In experiments on C5H4N2O3S2 (P-1) at ambient pressure, the volume is 11.38 Å³/atom (293 K, diffraction). Within r²SCAN+D3(BJ)-ATM, C5H4N2O3S2 [P-1] (at 1.5 GPa) is found to have a cell volume per atom of 10.2 Å³ per atom.
TeSO4 [C2/c, no. 15] (at 4 GPa) was studied in r²SCAN+D3(BJ), where its cell volume per atom equals 15.3 Å³ per atom.
Within SCAN+rVV10, Cu10AlPt [P-62m, no. 189] is found to have a cell volume per atom of 11.7 Å³ per atom.
EuCa6 [R-3, no. 148] was studied in HSEsol, where its cell volume per atom equals 43.6 Å³ per atom.
Within DFT (r2SCAN), Sr2PtO2F2 [I4/mmm, no. 139] is found to have a cell volume per atom of 15.2 Å³ per atom.
Within MACE-MPA-0 (machine-learned potential), La4Co2ZnCd2 [Pm, no. 6] (+3% equibiaxial strain in (001)) is found to have a cell volume per atom of 26.0 Å³ per atom.
YTiZr6Cu4 [I4mm, no. 107] was studied in HSEsol, where its cell volume per atom equals 19.0 Å³ per atom.
Hf3Ti3CoSeS [P-6, no. 174] (-1.6% equibiaxial strain in (0001)) was studied in r²SCAN+SOC, where its cell volume per atom equals 16.0 Å³ per atom.
Mg3Zn3S2Se4 [P3m1, no. 156] (at 1 GPa) was studied in hybrid DFT (HSE06), where its cell volume per atom equals 23.1 Å³ per atom.
Within r²SCAN+SOC, Cs2TaCl4I2 [I4/mmm] is found to have a cell volume per atom of 36.0 Å³ per atom.
NiAl4 [I4/m, no. 87] (+1.2% equibiaxial strain in (001)) was studied in hybrid DFT (HSE06), where its cell volume per atom equals 14.6 Å³ per atom.
Pb2CGe [R3m, no. 160] was studied in DFT-PBEsol, where its cell volume per atom equals 24.8 Å³ per atom.
Within MACE-MPA-0 (machine-learned potential), Sc4PdNi3 [R-3m, no. 166] (-3% equibiaxial strain in (0001)) is found to have a cell volume per atom of 16.1 Å³ per atom.
Within hybrid DFT (HSE06), H8As2ClF [F-43m] is found to have a cell volume per atom of 11.9 Å³ per atom.
BaZrN2 [R-3m, no. 166] was studied in DFT (LDA), where its cell volume per atom equals 15.3 Å³ per atom.
TlPbBr3 [Pm-3m] was studied in PET-OMAD-S (machine-learned potential), where its cell volume per atom equals 39.2 Å³ per atom.
PbSnCdSe3 [P21/m, no. 11] was studied in hybrid DFT (HSE06), where its cell volume per atom equals 30.7 Å³ per atom.
KVBr6 [F-43m, no. 216] was studied in DFT (r2SCAN), where its cell volume per atom equals 33.8 Å³ per atom.
Within mBEEF, Pt2NiZn [Pmmm] (no spin) is found to have a cell volume per atom of 13.3 Å³ per atom.
HfTi3Co2Au2 [Cm, no. 8] was studied in DFT-PBEsol, where its cell volume per atom equals 15.4 Å³ per atom.
Au2PbGa2 [P63/mmc, no. 194] was studied in DFT (r2SCAN), where its cell volume per atom equals 21.6 Å³ per atom.
In4Se5S3 [Cm] (Cm order with 44% unlike pairs) was studied in rVV10, where its cell volume per atom equals 25.7 Å³ per atom.
Within SCAN, RuNiCu [Imm2, no. 44] (at 7.5 GPa) is found to have a cell volume per atom of 11.4 Å³ per atom.
Within BEEF-vdW, Co4ZnGa3 [P4/mmm] is found to have a cell volume per atom of 12.0 Å³ per atom.
Ag2Sb2SeS5 [Cm, no. 8] (at 3 GPa) was studied in DFT-PBEsol, where its cell volume per atom equals 22.4 Å³ per atom.
Sc2CrAuC [Cmmm, no. 65] (120-degree spiral spin configuration) was studied in WC (remark: doubtful), where its cell volume per atom equals 15.4 Å³ per atom.
Within DFT (r2SCAN), Na4Au2I5Cl [C2/m, no. 12] is found to have a cell volume per atom of 30.6 Å³ per atom.
Measurements on WO3 (P21/c) find a volume of 13.22 Å³/atom (diffraction). WO3 [Pbcn] was studied in r²SCAN+SOC, where its cell volume per atom equals 13.4 Å³ per atom.
Zr3Ti3N [P1, no. 1] (at 1.5 GPa) was studied in MACE-MPA-0 (machine-learned potential), where its cell volume per atom equals 17.9 Å³ per atom.
Within PET-OMat-S (machine-learned potential), Nb2RuPt3Si4 [P-4m2, no. 115] (at 15 GPa) is found to have a cell volume per atom of 14.6 Å³ per atom.
Within MACE-MPA-0 (machine-learned potential), CrFePt6 [P4/mmm, no. 123] (+1.6% equibiaxial strain in (110)) is found to have a cell volume per atom of 15.2 Å³ per atom.
Within DFT-PBEsol, IrSb2 [Fm-3m] is found to have a cell volume per atom of 22.0 Å³ per atom.